Calculated properties

1. hexagonal TiCrP [P-62m], biaxial ε∥ = +2.4%, (0001) plane: r2SCAN a 6.531 Å, c lattice constant 3.170 Å, theoretical density 5.565 g/cc, mean nearest-neighbour distance 2.420 Å, shortest Cr nearest-neighbour distance 2.298 Å, d_max from Cr to its first coordination shell 2.882 Å; vs measured: unstrained TiCrP (P-62m): a = 6.4, c = 3.29 Å (diffraction)
2. GeSe2 [P41212]: HSE06 onset energy of strong light absorption (abs. coeff. 10/μm) 2.736 eV, reflectance (589 nm) 24.89 %, real refractive index (589 nm) 2.991, 589 nm extinction coefficient 0.000, real refractive index (193 nm) 1.981, 193 nm extinction coefficient 1.786; vs measured: GeSe2 (phase not stated): refractive index 3.32 (at 589 nm, greatest principal value)
3. V2TiMoS8 [Pmm2]: r2SCAN+D3(BJ) electronic density of states near the Fermi level (within about 0.4 eV) 0.376 states/eV per atom, DOS spin polarization near EF 21.64 %, G_VRH 30.45 GPa, Hill Young's modulus EH 76.70 GPa, maximum spin magnetic moment on a single atom 0.886 μB, VRH Poisson's ratio 0.260
4. monoclinic SnTeS4 [P2/m], +4.5% [100]/[010] shear strain: HSE06+D3 calculated direct gap Eg,dir 1.692 eV, strain-induced change in total energy 0.781 meV atom⁻¹, shearing stress (τ) 0.228 GPa
5. tetragonal TiPbSe [P4/nmm]: r2SCAN ΔHf -0.36 eV atom⁻¹
6. rhombohedral Ag3TaS3Te [R3m]: MACE-MPA-0 (machine-learned potential) (remark: without LO-TO splitting) highest Γ-point phonon frequency 384 1/cm
7. orthorhombic VPd5 [Cmmm], biaxial ε∥ = -2.4%, (100) plane: SOGGA net spin moment 0.03 Bohr magnetons per atom
8. monoclinic ordered Ta0.5Nb0.5Ir5 [C2/m]: PET-MAD-S 1.6 (machine-learned potential) ΔHf -0.41 eV atom⁻¹
9. trigonal Sc2TiN3 [P-3m1]: r2SCAN average volume per atom 10.7 Å3/atom
10. Pb4CdS3Se2 [R3m]: LDA calculated direct gap Eg,dir 0.397 eV
11. monoclinic Cs2CaMn2Te4 [C2/m]: vdW-DF-cx maximum spin magnetic moment on a single atom 4.410 μB
12. tetragonal Ru8Si [I4/mmm], +1.2% uniaxial strain parallel to [110]: r2SCAN a 8.044 Å, c lattice constant 3.765 Å, theoretical density 11.41 g/cc, mean nearest-neighbour distance 2.615 Å, shortest Ru nearest-neighbour distance 2.604 Å, d_max from Ru to its first coordination shell 2.745 Å
13. monoclinic HfZr2PtSe8 [P2/m]: r2SCAN+D3(BJ) ΔHf -1.25 eV atom⁻¹
14. Hf2SnS5Se [P3m1], +1.5% biaxial strain in the (0001) plane: rev-vdW-DF2 average volume per atom 23.3 Å3/atom
15. orthorhombic Ba3NiRu2Ir3As6 [F222], biaxial ε∥ = +2.4%, (100) plane: rev-vdW-DF2 electronic density of states near the Fermi level (within about 0.4 eV) 0.612 states/eV per atom
16. orthorhombic Ba2HfS4 [Pbam]: PBEsol bulk modulus B 51 GPa